formula, method, shear modulus (Hill average) [GPa], Young's modulus (Hill average) [GPa], Poisson's ratio (Hill average), longitudinal speed of sound in a polycrystal [km/s], transverse speed of sound in a polycrystal [km/s], elastic Debye temperature [K], observed
marcasite-type ruthenium diantimonide, DFT-r2SCAN, 88.66, 215.7, 0.216, 5.254, 3.161, 374.3, "Debye temperature = 359 K (single crystal, calorimetric, specific heat)"